Computed values

compound  symmetry  system  measured  method  remark  result
MnSn4  I4/mmm  -  -  r2SCAN+DMFT at 600 K with a fixed double counting, paramagnetic  -  theoretical paramagnetic-phase band gap from dynamical mean-field theory 0.0 eV; equal-time local moment from DMFT 3.181 μB; long-time μ_loc (DMFT) 2.90 μB
hexagonal Cu₃Sn  P6₃/mmc, no. 194  -  Cu3Sn (Cmcm): volume = 14.28 Å³/atom (293 K, diffraction)  DFT (r2SCAN)  -  cell volume per atom 14 Å³/atom
tetragonal AgZn₂GaS₄  I-42m, no. 121  -  -  r2SCAN+rVV10  -  net magnetic moment μ 0.0 μB/atom
rhombohedral LiSbTeO₆  R3, no. 146  -  -  diffusion Monte Carlo on cohesion (with LDA's fixed nodes)  -  E_coh (DMC) 3.91 eV atom⁻¹
alpha-GaF₃  -  -  band gap = 9.6 eV (rhombohedral)  hybrid DFT (HSE06)  -  theoretical band gap 7.8 eV
monoclinic Mg₂VO₃  C2/m, no. 12  -  -  r2SCAN+U  -  net magnetic moment μ 0.0 μB/atom
rhombohedral CdAl₄As₄S  R3m, no. 160  -  -  DFT (r2SCAN)  -  mass density 3.94 g cm⁻³; E_hull (compound itself excluded from the hull) -11 meV atom⁻¹; cohesive energy 3.66 eV atom⁻¹
CrVO4-type VPO4  Cmcm  -  ordered moment = 0.8 μB (for V, 2 K, neutron powder diffraction)  DFT (r2SCAN)  -  largest local moment 1.50 μB; J_s 0.00 T; FM stabilisation energy against the most favourable competing order -32 meV per magnetic atom
tetragonal BaBe₂N₂  I4/mcm, no. 140  (001) face  -  DFT (r2SCAN)  may be polar  surface energy 1.7 J/m2
Heusler Co₂MnGa  Fm-3m, no. 225  u: 3.0, double counting: fixed, bands: r2scan, kelvin: 600  -  r2SCAN+DMFT at 600 K with U = 3 eV and a fixed double counting  -  smaller of the magnetic-ion shares of the valence and conduction band edge states in DMFT, taken as 0 when no gap exists or a wide band sets it 0.00 %
KPN2  I-42d  -  -  DFT (r2SCAN)  -  ΔE_f -0.7 eV atom⁻¹
monoclinic Sc₂Se₂S  C2/m, no. 12  -  -  HSE06, with r2SCAN's spin-orbit correction  -  theoretical energy gap of the cell's light-absorbing material 1.35 eV
monoclinic K₂Mn₂Si₃O₉  Pc, no. 7  -  -  DFT (r2SCAN)  -  bulk modulus B 59 GPa
cubic Zr₆Cu₇Zn₁₆  Fm-3m, no. 225  (211) face  -  DFT (r2SCAN)  -  surface energy 1.8 J/m2
sillenite Bi₁₂GeO₂₀  -  -  band gap = 3.25 eV (photoconductivity)  DD-RSH-CAM with spin-orbit coupling  -  theoretical band gap 3.9 eV
Y3Ir  Pnma  -  -  DFT (r2SCAN)  -  elastic shear modulus 20 GPa; Young's modulus E 55 GPa
orthorhombic HfTe₅  Cmcm, no. 63  -  density = 6.806 g/cm³ (298 K, pycnometry)  rev-vdW-DF2  -  mass density 6.78 g cm⁻³; E_hull (compound itself excluded from the hull) -4 meV atom⁻¹; density of states at the Fermi level 0.07 per eV per atom
anti-K2NiF4-type Ca₄Sb₂O  -  -  -  G0W0 from HSE06 with spin-orbit coupling  -  E_inv (G0W0, negative for inverted bands) 2.33 eV; energy margin of the class assignment at the G0W0 level 2.33 eV
alpha-SrSiO₃  -  -  density = 3.65 g/cm³ (monoclinic)  DFT (r2SCAN)  -  mass density 3.65 g cm⁻³; E_hull (compound itself excluded from the hull) -57 meV atom⁻¹; cohesive energy 6.27 eV atom⁻¹
antiperovskite Ba3SnO  Pm-3m  -  -  r2SCAN+rVV10  -  mass density 5.65 g cm⁻³; E_hull (compound itself excluded from the hull) -69 meV atom⁻¹; cohesive energy 4.27 eV atom⁻¹; density of states at the Fermi level 0.02 per eV per atom
cubic MnCu₄Sn  F-43m, no. 216  -  -  DFT (r2SCAN)  -  net magnetic moment μ 0.0 μB/atom
cubic MnGa₄  Im-3m, no. 229  (411) face  -  DFT (r2SCAN)  -  WF 4.2 eV
cubic Ca₆HfSe₈  Fm-3m, no. 225  -  -  G0W0 from r2SCAN (with r2SCAN's spin-orbit coupling added)  -  theoretical spin-orbit-corrected G0W0 minimum direct gap 3.39 eV; theoretical minimum direct gap minus fundamental gap from G0W0 with spin-orbit coupling 0.00 eV
tetragonal La₂Co₂O₃Se₂  I4/mmm, no. 139  -  -  DFT (r2SCAN)  -  ΔE_f -2.2 eV atom⁻¹
trigonal Ba₂(BO₃)Br  P-3m1, no. 164  -  -  diffusion Monte Carlo on cohesion (with LDA's fixed nodes)  -  E_coh (DMC) 5.81 eV atom⁻¹
tetragonal Li₂CaGeO₄  I-42m, no. 121  -  volume = 10.89 Å³/atom (diffraction)  hybrid DFT (HSE06)  -  cell volume per atom 11 Å³/atom
AcSb  Fm-3m  -  -  DFT (r2SCAN)  -  elastic shear modulus 31.8 GPa; Young's modulus E 79 GPa
Mg2Ge2As3P  C2  (31-1) surface  -  DFT (r2SCAN)  may be polar  surface energy 0.8 J/m2
cubic GaN  -  -  band gap = 3.3 eV (zincblende, 0 K, direct)  hybrid DFT (HSE06)  -  theoretical band gap 3.0 eV
cubic perovskite BaMoO3  Pm-3m  -  -  DFT (r2SCAN)  -  largest local moment 0.82 μB; J_s 0.00 T; abs(P(E_F)) 0.00 %; FM stabilisation energy against the most favourable competing order -112 meV per magnetic atom
tetragonal ErNbSi  P4/nmm, no. 129  -  -  DFT (r2SCAN)  -  elastic shear modulus 53 GPa; Young's modulus E 138 GPa
tetragonal FeO  I4/mmm, no. 139  -  FeO (Fm-3m): ordered moment = 4.03 μB (for Fe, for the composition Fe₀.₉₉O, at 8 K, by neutron diffraction, on a powder)  r2SCAN+U  -  largest local moment 3.37 μB; J_s 0.00 T; FM stabilisation energy against the most favourable competing order -59 meV per magnetic atom